Formula  Symmetry  Case  Functional  Remark  Result  measured
AlB2-type TiB2  P6/mmm  -  DFT (PBEsol)  -  300 K lattice-scattering resistivity in the basal plane 5.968 μΩ cm; phonon-limited electrical resistivity ρ_c at room temperature 7.512 μΩ cm; λ_ep 0.116; electron mean free path at room temperature 40.57 nm  resistivity = 6.7 μΩ cm (single crystal, 298 K, 16.5 and 90 deg from growth axis), resistivity = 6.5 μΩ cm (single crystal, along c, 293 K)
mercurous fluoride  I4/mmm  at 8 GPa  rVV10  -  V/N 16.6 Å3/atom  HgF (I4/mmm) at ambient pressure: volume = 18.25 Å³/atom (diffraction)
As3In4Sb  R3m  -  DFT (LDA)  -  V/N 29.1 Å3/atom  -
Ni2PtAg3Bi6  R-3  +1% biaxial strain in the (0001) plane, other dimensions held  hybrid DFT (HSE06)  -  calculated bandgap 0.00 eV  -
NbSi6W2  C222  -  DFT (PBEsol)  -  lowest zone-centre optic mode frequency (negative when imaginary) 148.8 cm⁻¹  -
N3YZr2  I4/mmm  -  optB88-vdW  -  formation energy from the elements -2.02 eV atom⁻¹  -
At2HLu  P63/mmc  -  r2SCAN+D3(BJ)-ATM  -  calculated smallest direct gap 3.196 eV  -
beta-PbO2  P42/mnm  +1.5% biaxial strain in the (110) plane  DFT (r2SCAN)  -  elastic strain energy 7.258 meV per atom; average in-plane stress (σ_xx + σ_yy)/2 (tensile > 0) 5.308 GPa  -
Co2FeNPt  P4/mmm  -  rVV10  -  mean density of states in a window of roughly ±0.2 eV centred on E_F 0.839 states/eV per atom; spin polarisation near the Fermi level -62.82 %; highest spin moment of any atom 2.674 Bohr magnetons  -
Cs2ThI4Br2  C2/m  -  DFT (r2SCAN)  -  mean I NN distance 3.089 angstrom; mean Br NN distance 2.812 angstrom  -
boron monoselenide  R-3m  ε_biax = -0.8% in the (0001) plane  GW (G0W0@r2SCAN)  doubtful: the cell may not be fully relaxed  calculated smallest direct gap 4.318 eV  -
Cl2F2Mo  P2/c  at 4.5 GPa  vdW-DF2  -  magnetization M 0.40 μB per atom  -
Co3InAl2  P4/mmm  -  DFT (r2SCAN)  -  calculated density 7.698 g/cm³; mean NN distance 2.486 angstrom; a-axis length 2.864 angstrom; c 9.087 angstrom; average In-site bond length (8 nearest neighbors) 2.692 angstrom  -
AuSn2  Pnnm  -  AM05  -  mean density of states in a window of roughly ±0.2 eV centred on E_F 0.329 states/eV per atom  -
LaLiS2  R-3m  -  SevenNet-l3i5 (machine-learned potential)  -  formation energy from the elements -1.84 eV atom⁻¹  -
CdPb3S3Se  R3m  same cell size and shape as MgPb3S3Se  optB86b-vdW  -  calculated smallest direct gap 0.639 eV  -
AuBO2  C2/c  -  r2SCAN+D3(BJ)  -  formation energy from the elements -1.39 eV atom⁻¹  -
MoPt3  Pmmn  ε_biax = +1.6% in the (100) plane  DFT (r2SCAN)  -  longest Pt–neighbour distance in the first coordination sphere 2.905 angstrom; strain along the (100) plane normal -1.299 %  -
VCuAl2  P4/mmm  on the lattice of VPtAl2  DFT (r2SCAN)  -  mean density of states in a window of roughly ±0.2 eV centred on E_F 0.388 states/eV per atom; average Fermi velocity 3.972 10⁵ m/s; free-carrier plasma energy averaged over all directions 3.959 eV; ω_p (basal plane) 3.834 eV; c-axis unscreened plasma energy 4.198 eV; ⟨ρλ⟩ (orientational average) 17.32 10⁻¹⁶ Ω m²  -
C2CaCdN4  R-3m  1/1 superlattice  DFT (PBEsol)  doubtful  effective mass of electrons 0.68 mₑ  -
Rb4MgP2  R-3m  -  DFT (PBEsol)  without LO-TO splitting  highest Γ-point phonon frequency 461 cm⁻¹  -
CuLaNiP2  I-4m2  -  MACE-MPA-0 (machine-learned potential)  -  elastic modulus C44 65.05 GPa; polycrystalline Poisson's ratio ν (Hill average) 0.294; longitudinal acoustic velocity (polycrystalline average) 5.043 km/s; aggregate shear-wave velocity V_S 2.724 km/s; elastic Debye temperature θ_D 358.3 K  -
Ga4S2Se3  C2/m  -  r2SCAN+D3(BJ)  -  mean density of states in a window of roughly ±0.2 eV centred on E_F 0.184 states/eV per atom  -
Y6InBiO2  Fm-3m  +1% uniaxial strain along [110]  DFT (LDA)  -  V/N 20.8 Å3/atom  -
α-vanadium pentoxide  -  +0.75% [010]/[100] shear strain  r2SCAN+D3(BJ)-ATM  -  static dielectric constant ε_0 17.3  unstrained V2O5 (Pmmn): static permittivity = 13.84
monoclinic barium carbonate  -  at 12 GPa  DFT (PBEsol)  without LO-TO splitting  highest Γ-point phonon frequency 1478 cm⁻¹  BaCO3 (Pnma) at ambient pressure: highest zone-centre phonon = 1520 cm⁻¹ (unpolarised Raman)
Rh3Sn2Y  P6mm  -  DFT (PBEsol)  -  V/N 19.3 Å3/atom  -
AuCa2Co3  R-3m  ε_biax = +2% in the (10-10) plane  hybrid DFT (HSE06)  -  mean density of states in a window of roughly ±0.2 eV centred on E_F 0.252 states/eV per atom; spin polarisation near the Fermi level 5.10 %; highest spin moment of any atom 1.929 Bohr magnetons; elastic strain energy 5.490 meV per atom; average in-plane stress (σ_xx + σ_yy)/2 (tensile > 0) 2.152 GPa  -
Pb5S4Te  R-3m  ε_biax = -1% in the (11-20) plane  DFT (r2SCAN)  without LO-TO splitting  highest Γ-point phonon frequency 232 cm⁻¹  -
RuAl2  Fddd  -1.5% uniaxial strain along [010]  MACE-MPA-0 (machine-learned potential)  -  V/N 13.7 Å3/atom  -
BiGa2Sb  P-4m2  -  DFT (LDA)  -  formation energy referenced to the F-43m phases of GaSb and GaBi 6.298 meV per atom  -
CClO2Si  C2/m  -  DFT (PBEsol)  -  lowest zone-centre optic mode frequency (negative when imaginary) 24.79 cm⁻¹; one-third of the trace of the high-frequency dielectric tensor 2.959; directionally averaged long-wavelength refractive index 1.720  -